According to hybrid DFT (HSE06), Fe₃V₂W(PO₄)₆ (space group R3, rhombohedral) has a calculated minimum direct band gap of 1.61 eV.
According to hybrid DFT (HSE06), Y₂RhSbO₇ (space group Imma, orthorhombic) has a calculated minimum direct band gap of 3.25 eV, a calculated band gap with SOC of 2.75 eV and a calculated direct gap E_g,dir with spin-orbit coupling included of 3.24 eV.
At the r²SCAN+rVV10 level, CsCdAsBr₆ (space group P312, trigonal) shows a calculated minimum direct band gap of 3.45 eV.
According to hybrid DFT (HSE06), LiNdP₄N₈ (space group Pnma, orthorhombic) (remark: 4f levels left out) has a calculated minimum direct band gap of 4.92 eV.
According to hybrid DFT (HSE06), CaAg₂CoF₆ (space group P2₁/c, monoclinic) has a calculated minimum direct band gap of 3.21 eV.
At the hybrid DFT (HSE06) level, EuMgRuH6 (space group F-43m) shows a calculated minimum direct band gap of 1.61 eV.
According to hybrid DFT (HSE06), Tl₂PbI₂Br₂ (space group I4/mmm, tetragonal) has a calculated minimum direct band gap of 2.54 eV, a calculated band gap with SOC of 1.61 eV and a calculated direct gap E_g,dir with spin-orbit coupling included of 1.61 eV.
According to hybrid DFT (HSE06), PbC₁₂N₄H₁₀Cl₂ (space group P1̄, triclinic) has a calculated minimum direct band gap of 2.85 eV, a calculated band gap with SOC of 2.78 eV and a calculated direct gap E_g,dir with spin-orbit coupling included of 2.82 eV.
According to hybrid DFT (HSE06), Sr₂FeO₃I (space group P4/nmm, tetragonal) has a calculated minimum direct band gap of 3.35 eV and a calculated band gap with SOC of 3.01 eV.
According to hybrid DFT (HSE06), C10H12BrNO2 (space group P21) has a calculated minimum direct band gap of 4.68 eV and a calculated band gap with SOC of 4.68 eV.
As measured, CaZn2N2 (P-3m1) has a band gap of 1.9 eV (crystalline CaZn2N2, powder, 300 K, optical absorption). At the hybrid DFT (HSE06) level, CaZn2N2 (space group P-3m1) shows a calculated minimum direct band gap of 1.89 eV and a calculated band gap with SOC of 1.88 eV.
According to hybrid DFT (HSE06), Hg₂AuInS₄ (space group I4̄2m, tetragonal) has a calculated minimum direct band gap of 0.25 eV, a calculated band gap with SOC of 0.16 eV and a calculated direct gap E_g,dir with spin-orbit coupling included of 0.16 eV.
At the hybrid DFT (HSE06) level, CaAl₂As₂ (space group R3̄m, rhombohedral) shows a calculated minimum direct band gap of 1.60 eV and a calculated band gap with SOC of 0.73 eV.
At the r²SCAN+U level, Ba₂CoTiO₆ (space group C2/m, monoclinic) shows a calculated minimum direct band gap of 0.89 eV.
At the hybrid DFT (HSE06) level, C₁₄H₂₀CoN₈O₈ (space group P1̄, triclinic) shows a calculated minimum direct band gap of 2.59 eV.
According to hybrid DFT (HSE06), IrSe₂F (space group C2/m, monoclinic) has a calculated minimum direct band gap of 1.42 eV, a calculated band gap with SOC of 1.13 eV and a calculated direct gap E_g,dir with spin-orbit coupling included of 1.39 eV.
According to hybrid DFT (HSE06), Ce₃NpO₈ (space group R3̄m, rhombohedral) has a calculated minimum direct band gap of 1.91 eV.
According to hybrid DFT (HSE06), Rb₂KTl₃F₆ (space group C2/m, monoclinic) has a calculated minimum direct band gap of 4.71 eV, a calculated band gap with SOC of 4.45 eV and a calculated direct gap E_g,dir with spin-orbit coupling included of 4.52 eV.
According to hybrid DFT (HSE06), AmSI (space group R3̄m, rhombohedral) has a calculated minimum direct band gap of 1.65 eV.
At the hybrid DFT (HSE06) level, K₄AgF₅ (space group I4/m, tetragonal) shows a calculated minimum direct band gap of 4.91 eV and a calculated band gap with SOC of 4.74 eV.
According to hybrid DFT (HSE06), Cs₂AgCeCl₆ (space group Fm3̄m, cubic) has a calculated minimum direct band gap of 4.74 eV.
At the hybrid DFT (HSE06) level, C16H10Fe4O12S4 (space group P-1) shows a calculated minimum direct band gap of 3.29 eV and a calculated band gap with SOC of 3.29 eV.
At the hybrid DFT (HSE06) level, Mg₄Sb₂O₉ (space group P1̄, triclinic) shows a calculated minimum direct band gap of 4.33 eV, a calculated band gap with SOC of 4.23 eV and a calculated direct gap E_g,dir with spin-orbit coupling included of 4.33 eV.
According to hybrid DFT (HSE06), AuBrF₆ (space group P2₁, monoclinic) has a calculated minimum direct band gap of 3.93 eV, a calculated band gap with SOC of 3.94 eV and a calculated direct gap E_g,dir with spin-orbit coupling included of 3.97 eV.